crystal; symmetry; system; method; remark; result; observed
KBiTe2; R-3m; -; PBE; -; "cell length a 4.597 angstrom; c-axis length 24.95 angstrom; mass density 5.492 g/cm3; average nearest-neighbor distance 3.283 angstrom; shortest center-to-vertex distance in the Bi coordination polyhedron 3.186 angstrom; longest Bi bond length in the first coordination shell 3.186 angstrom"; -
tetragonal VW intermetallic; I41/amd; (001) biaxial strain, ε = -3%; PBEsol; -; relative change in the (001) interplanar spacing 3.078 %; -
moschelite (HgI); I4/mmm; at 2 GPa; SevenNet-0+D3(BJ) (machine-learned potential); -; mean atomic volume 31.9 A^3/atom; HgI (I4/mmm) at ambient pressure: volume 34.92 Å³/atom (150 K, diffraction)
SnSSe; R3m; +1.6% uniaxial strain along [1-100]; rSCAN; -; theoretical band gap 0.76 eV; SnSSe (alloy, P-3m1): band gap 1.59 eV (nanostructure, diffuse reflectance)
monoclinic AgBi2 intermetallic; P21/c; using the AgSb2 cell parameters; PBEsol; -; N(E) within ~0.4 eV of EF 0.433 states/eV per atom; -
rhombohedral GeSnSSe; R3m; (0001) biaxial strain, ε = +1%; LDA; -; "elastic strain energy 1.344 meV/atom; mean biaxial stress (tension positive) 0.956 GPa"; -
tetragonal copper(II) selenide (CuSe); P4/nmm; uniaxial strain ε = -2.25% along [100]; r²SCAN+D3(BJ); -; mean atomic volume 18.6 A^3/atom; unstrained CuSe (P63/mmc): volume 19.31 Å³/atom (diffraction)
rhombohedral InGaAl2O6 (indium gallium aluminum oxide); R3; -; PBE; doubtful; harmonic mean of the directional hole effective masses 1.665 m_e; -
SnSb2S2Te2; -; nanosheet, in-plane strain: -0.5%, biaxial; r²SCAN+rVV10; doubtful; electron affinity (EA) 4.04 eV; -
tetragonal ordered AlAs0.25Sb0.75; I-42m; (001) biaxial strain, ε = +2.4%; PBE+D3(BJ); -; theoretical Eg^dir 0.822 eV; -
monoclinic ordered Mg0.5Zn0.5O; Pm; (010) biaxial strain, ε = -1%; PET-OMat-S (machine-learned potential); -; mean atomic volume 12.2 A^3/atom; -
orthorhombic Ni3Ir intermetallic; Pmm2; -; SevenNet-0 (machine-learned potential); -; mean atomic volume 11.9 A^3/atom; -
monoclinic Ta6O13 (tantalum oxide); C2/m; under biaxial strain of +2.4% in the (001) plane, other dimensions fixed; PBE; -; "N(E) within ~0.4 eV of EF 0.316 states/eV per atom; mean biaxial stress (tension positive) 9.250 GPa"; -
orthorhombic niobium pentoxide (Nb2O5); Cmmm; uniaxial strain ε = -1.2% along [100]; r2SCAN; doubtful: it includes the strain energy of another functional's geometry; elastic strain energy 0.136 meV/atom; -
tetragonal Zn2CdSnO4 (zinc cadmium tin oxide); P4mm; -; PBE+D3; -; mean atomic volume 15.1 A^3/atom; -
tetragonal ordered SnTe0.5S0.5; P4/mmm; -; MACE-MPA-0 (machine-learned potential); -; mean atomic volume 29.1 A^3/atom; -
GeSi3O8; P3; -2% biaxial strain in the (11-20) plane; PW91; -; electron band mass 1.43 m_e; -
tetragonal MnFePtPd intermetallic; P4mm; -; MACE-MPA-0 (machine-learned potential); not the ground state; "Hill shear modulus 71.50 GPa; isotropic Young's modulus in the Voigt–Reuss–Hill (VRH) scheme 188.1 GPa; elastic stiffness constant C11 247.6 GPa; elastic stiffness constant C12 93.44 GPa; elastic stiffness constant C13 153.1 GPa; elastic stiffness constant C33 253.2 GPa"; -
monoclinic Ni2Pt2GeSi3; Pm; -; AM05; -; enthalpy of formation -0.58 eV per atom; -
monoclinic YSc2InN4 (yttrium scandium indium nitride); P2/m; -; AM05; -; electron band mass 0.26 m_e; -
monoclinic Zn2ZrTiO6 (zinc zirconium titanium oxide); C2/m; under biaxial strain of +2% in the (001) plane, other dimensions fixed; PBE; -; theoretical Eg^dir 2.517 eV; -
In3Ga4As3Sb4; R3m; -; HSEsol; -; theoretical band gap 0.00 eV; -
kesterite-type CZTS; -; (001) biaxial strain, ε = -0.8%; PBEsol; -; mean atomic volume 19.4 A^3/atom; unstrained Cu2ZnSnS4 (I-4): volume 20.02 Å³/atom (293 K, diffraction)
orthorhombic PtAgCuNi intermetallic; Pmmm; using the PtAgCuAl cell parameters; PBEsol; doubtful: the average over energy may be far from the value at the Fermi level itself, and can even change the other way; N(E) within ~0.2 eV of EF 1.179 states/eV per atom; -